Simulation summary

CdZn$_{4}$S$_{3}$Te$_{2}$ [R3m, no. 160] (-1.5% biaxial strain parallel to (11-20)) was studied in HISS, where its volume equals 23.7 Å³/atom. Within DFT (PBEsol), BaMgGa$_{3}$ [I-4m2, no. 119] is found to have a volume of 23.0 Å³/atom. LaAuS$_{2}$ [Pmma, no. 51] was studied in HISS, where its volume equals 25.4 Å³/atom. Within HISS, RuAl$_{3}$ [C2/c, no. 15] is found to have a volume of 14.8 Å³/atom. Nb3IrPt2 [P4/mmm] was studied in MS0, where its volume equals 15.7 Å³/atom. L12-ordered Au$_{3}$Cu (-2% biaxial strain parallel to (110)) was studied in DFT (r2SCAN), where its volume equals 16.0 Å³/atom. In the lab, unstrained Au3Cu (Pm-3m) shows a volume of 15.76 Å³/atom (diffraction). HgCd$_{3}$O$_{4}$ [Pmmm, no. 47] was studied in HSE12s, where its volume equals 13.2 Å³/atom. Within DFT (PBEsol), Ti$_{3}$Fe$_{2}$Zn [P4/mmm, no. 123] (pressure: 2.5 GPa) is found to have a volume of 13.0 Å³/atom. CsRbIn$_{2}$O$_{4}$ [I-4, no. 82] was studied in DFT (r2SCAN), where its volume equals 20.2 Å³/atom. Si$_{2}$CGe [Fmm2, no. 42] was studied in GFN1-xTB (tight binding), where its volume equals 17.8 Å³/atom. Within SevenNet-0 (machine-learned potential), VB$_{2}$ [R-3m, no. 166] (+1.6% [0001] uniaxial strain) is found to have a volume of 8.6 Å³/atom. Measurements on unstrained VB2 (P6/mmm) find a volume of 7.82 Å³/atom (diffraction). TlGa2Al3As6 [P3m1] was studied in HISS, where its volume equals 23.6 Å³/atom.